DFT results

[HSE06@PBE] MgZnGeO4 (I212121, #24): calculated largest energy gap near the Fermi level = 4.249 eV, calculated electronic gap between occupied and empty levels = 4.249 eV
[HSE06+D3(BJ)] Mg4S2SeTe (P3m1, #156), neutral Se_Te defect, 32 atoms per supercell: calculated largest energy gap near the Fermi level = 2.364 eV, calculated electronic gap between occupied and empty levels = 2.364 eV
[PBE+D3(BJ)] ordered Hf0.5Zr0.5Cl4 (P1, #1), S_Cl defect (site 4 of 4), substitution level 1/24: calculated largest energy gap near the Fermi level = 2.354 eV, calculated electronic gap between occupied and empty levels = 0.811 eV
[HSE06@PBE] ordered Ge0.25Si0.75O2 (Cmmm, #65), P_O defect (site 1 of 3), substitution level 1/16: calculated largest energy gap near the Fermi level = 2.196 eV, calculated electronic gap between occupied and empty levels = 2.196 eV, net spin magnetization integrated over the cell = 1 μB, maximum site-projected spin moment = 0.342 μB
[WC] Cu2O (dicopper oxide) (Cmme, #67), neutral Li_i defect, +2.4% biaxial strain in the (110) plane, 24-atom supercell: calculated largest energy gap near the Fermi level = 0.400 eV, calculated electronic gap between occupied and empty levels = 0.000 eV; vs experiment: undoped Cu2O (phase not stated): band gap = 2.17 eV (4.2 K, yellow exciton series limit, dipole-forbidden direct gap, exciton absorption spectroscopy)
[PBE+D3] Cu2ZnO4 (Fddd), Ga substituting for Zn, 1 in 4: calculated largest energy gap near the Fermi level = 0.213 eV, calculated electronic gap between occupied and empty levels = 0.000 eV
[r2SCAN] ordered Ga0.6Al0.4As (R3m, #160), neutral V_Ga defect (site 3 of 3), 40 atoms per supercell (remark: doubtful: the moment doesn't fit the electron count, so bands are partly filled on this k-mesh): calculated largest energy gap near the Fermi level = 1.060 eV, calculated electronic gap between occupied and empty levels = 0.000 eV; vs experiment: Ga0.6Al0.4As (alloy, F-43m): band gap = 1.92 eV (film, 296 K, band-edge photoluminescence peak energy, composition by AES)
[HSE06] W2Mo2S3Te5 (Pm, #6), neutral Te_S defect (site 2 of 3), 24 atoms per supercell: calculated largest energy gap near the Fermi level = 0.864 eV, calculated electronic gap between occupied and empty levels = 0.864 eV
[mBJ] HfSnO4 (I41md), neutral Hf-on-Sn antisite, 24-atom cell: calculated largest energy gap near the Fermi level = 4.317 eV, calculated electronic gap between occupied and empty levels = 4.317 eV
[LDA] cotunnite (lead dichloride), Sn_Pb defect, substitution level 1/8: calculated largest energy gap near the Fermi level = 3.252 eV, calculated electronic gap between occupied and empty levels = 3.252 eV; vs experiment: PbCl2 (Pnma): band gap = 4.86 eV (probably a direct gap, at an unstated temperature, from optical spectra, on microcrystals embedded in NaCl)
[LDA] GaN (gallium mononitride), neutral H_i defect, 36 atoms per supercell: calculated largest energy gap near the Fermi level = 1.809 eV, calculated electronic gap between occupied and empty levels = 0.000 eV; vs experiment: undoped GaN (hexagonal, P63mc): band gap = 3.5 eV (0 K)
[HSE06@PBE] KLi2PS4 (I-42m, #121), neutral Li_P defect, 32 atoms per supercell: calculated largest energy gap near the Fermi level = 3.073 eV, calculated electronic gap between occupied and empty levels = 3.073 eV
[PBE] ordered Sc0.5Al0.5N (C2/m, #12), Ge_N defect (next to 4 Al and 2 Sc), substitution level 1/16: calculated largest energy gap near the Fermi level = 0.229 eV, calculated electronic gap between occupied and empty levels = 0.000 eV
[PBEsol] HfSiC2 (Cm, #8): calculated largest energy gap near the Fermi level = 0.878 eV, calculated electronic gap between occupied and empty levels = 0.878 eV
[r2SCAN] Ge3As4 (P31c), O substituting for As (site 2 of 4), 1 in 16: calculated largest energy gap near the Fermi level = 0.301 eV, calculated electronic gap between occupied and empty levels = 0.000 eV
[PBEsol] ordered In0.25Al0.75N (Cm, #8): calculated largest energy gap near the Fermi level = 2.212 eV, calculated electronic gap between occupied and empty levels = 2.212 eV
[PBE] ordered Ge0.5Si0.5P, Se_P defect (site 5 of 6) in a sheet, dopant: Se, 16.7%: calculated largest energy gap near the Fermi level = 1.083 eV, calculated electronic gap between occupied and empty levels = 0.000 eV
[GFN1-xTB (tight binding)] ordered Ge0.3Si0.7 (Imm2, #44), neutral Ge_Si defect (site 4 of 4), 30 atoms per supercell: calculated largest energy gap near the Fermi level = 0.322 eV, calculated electronic gap between occupied and empty levels = 0.322 eV; vs experiment: Ge0.3Si0.7 (alloy, amorphous): optical gap = 1.5 eV (film, hydrogenated amorphous alloy)
[GLLB-SC] Ge2SiN4 (R3m, #160): calculated largest energy gap near the Fermi level = 3.732 eV, calculated electronic gap between occupied and empty levels = 3.732 eV
[PBEsol] calcite calcium carbonate (R-3c, #167): calculated largest energy gap near the Fermi level = 5.042 eV, calculated electronic gap between occupied and empty levels = 5.042 eV
[LDA] GaAl3B2N6 (Cm), neutral B vacancy (site 2 of 2), 36-atom cell: calculated largest energy gap near the Fermi level = 3.655 eV, calculated electronic gap between occupied and empty levels = 0.015 eV
[r2SCAN+rVV10] ordered WS1.25Se0.75 (Cm, #8): calculated largest energy gap near the Fermi level = 0.926 eV, calculated electronic gap between occupied and empty levels = 0.926 eV
[HSE06+D3(BJ)] Zn3TeO6 (trizinc tellurate) (R3, #146), neutral V_Zn defect (site 1 of 3), 40 atoms per supercell: calculated largest energy gap near the Fermi level = 2.093 eV, calculated electronic gap between occupied and empty levels = 0.522 eV, net spin magnetization integrated over the cell = 2 μB, maximum site-projected spin moment = 0.335 μB
[HSE06@PBE] BeBr2 (Ibam): calculated largest energy gap near the Fermi level = 6.519 eV, calculated electronic gap between occupied and empty levels = 6.519 eV